Computed values

When PbS0.5Se0.5 (alloy, Fm-3m) is measured, the band gap is 0.33 eV (300 K). Calculations on Pb2SSe (P4/mmm) with GGA-PBE yield a theoretical band gap Eg of 0.30 eV. With GGA-PBE, we obtain for the (100) surface of ZrTiGe2Si2 (C2) (6.6 Å film) (remark: doubtful: it includes the strain energy of another functional's geometry) a γ_surf of 1.49 J m-2. With BLYP, we obtain for hexagonal Cu3Sn(0001) (P6_3/mmc) (8.4 Å film) a density of states N(E) averaged over approximately EF ± 0.2 eV of 0.283 states/eV per atom. With GGA-PBEsol, we obtain for tetragonal N3Sc2Y(110) (I4/mmm) (9.3 Å film) a γ_surf of 1.09 J m-2. Calculations on cubic CoSSb(001) (P2_13) (8.8 Å film) with revPBE yield a CBM depth below vacuum of 4.26 eV. Calculations on trigonal GaIn3S2Se2 (P3m1) with HSE06@PBE yield a theoretical band gap Eg of 1.11 eV. Calculations on tetragonal FeLaSi(101) (P4/nmm) (10.5 Å film) with r²SCAN (remark: doubtful) yield a density of states N(E) averaged over approximately EF ± 0.2 eV of 0.780 states/eV per atom. Calculations on rhombohedral AlGaS6Sc2 (R3) with PW91 yield a harmonic mean of the directional hole effective masses of 0.671 m_e. When HfN (Fm-3m) is measured, the work function is 3.7 eV. Calculations on the (10-10) surface of HfN (P63/mmc) (10.8 Å film) with PW91 yield a WF of 3.13 eV. With GGA-PBEsol, we obtain for a fluorine atom occupying a carbon lattice site (FC) in hexagonal CW (under -1.5% of biaxial strain in the (0001) plane, 1 in 18) a density of states N(E) averaged over approximately EF ± 0.4 eV of 0.185 states/eV per atom. Calculations on P substituting for Te (site 4 of 5) in Y2Te5 (P21/m) (1 in 20) with LDA (remark: doubtful: it includes the strain energy of another functional's geometry) yield a substitution energy of 1.76 eV. With GGA-PBE, we obtain for hexagonal NV(10-10) (P6_3/mmc) (7.1 Å film) a ⟨dNN⟩ of 2.007 Å, a slab thickness between the outermost nuclei of 5.996 Å and a minimum distance between any two atoms of 1.972 Å. With PET-OMat-S (machine-learned potential), we obtain for hexagonal AgAl(11-20) (P-6m2) (8.9 Å film) a γ_surf of 0.84 J m-2. With SevenNet-l3i5 (machine-learned potential), we obtain for the neutral platinum vacancy (VPt) (next to 4 Ge, 4 Ni and 2 Si) in monoclinic Ge3Ni2Pt2Si (Pm) (32-atom cell, from the pure elements) an E_f of 1.68 eV. Calculations on trigonal HfN3VZr(11-20) (P3m1) (4.7 Å film) with PET-OMat-S (machine-learned potential) yield a γ_surf of 2.34 J m-2. With LDA, we obtain for a 2D sheet of trigonal Hf2Se6Zr (P-31m) (3 layers) an ionization energy of 5.65 eV.